MgCd5S4Se2 (Cm); WC; V/N: 25 Å3/atom
rhombohedral Hf-W-Al compound Hf$_{2}$WAl$_{3}$ (#166); HSE06 hybrid DFT; V/N: 17 Å3/atom
monoclinic MgB$_{2}$F$_{8}$ (#12); r2SCAN+D3(BJ); V/N: 11 Å3/atom
Mg3CdTe3S (R3m); rSCAN; V/N: 31 Å3/atom
high-temperature hexagonal BaAl$_{2}$O$_{4}$; PBEsol+D3(BJ); V/N: 15 Å3/atom [experimental value: volume 14.88 Å³/atom (diffraction)]
TaGe2 (I4/mmm); optB88-vdW; V/N: 17 Å3/atom [experimental value: TaGe2 (P6222): volume 15.79 Å³/atom (diffraction)]
rhombohedral yttrium gallium aluminum arsenide Y$_{2}$Ga$_{2}$AlAs$_{5}$ (#160); HSE06 hybrid DFT; V/N: 27 Å3/atom
L12 MnNi$_{3}$, +1% uniaxial strain along [001]; PET-OMat-S (machine-learned potential); V/N: 11 Å3/atom [experimental value: unstrained MnNi3 (Pm-3m): volume 11.60 Å³/atom (diffraction)]
Ir2PtCuAl2 (C2); HSE03+SOC; V/N: 14 Å3/atom
trigonal SrCoO$_{6}$Br (#149), +0.5% uniaxial strain along [0001]; GGA-PBEsol; V/N: 12 Å3/atom
hexagonal lithium lead nitride LiPbN (#186); GGA-PBEsol; V/N: 17 Å3/atom
orthorhombic Cu$_{2}$SiS$_{3}$ (#36), +1% uniaxial strain along [100]; HSE06 hybrid DFT; V/N: 18 Å3/atom
tetragonal zirconium gallium antimonide Zr$_{2}$GaSb$_{3}$ (#115); GGA-PBEsol; V/N: 22 Å3/atom
rhombohedral ordered Mg$_{0.4}$Hg$_{0.2}$Zn$_{0.4}$Te (#160); r2SCAN meta-GGA; V/N: 32 Å3/atom
tetragonal Rh-Pd-Zn-Al compound RhPdZnAl (#99); MACE-MPA-0 (machine-learned potential); V/N: 14 Å3/atom
rhombohedral ordered Cs$_{0.5}$K$_{0.5}$Br (#166), at 2 GPa; HSE06 hybrid DFT; V/N: 38 Å3/atom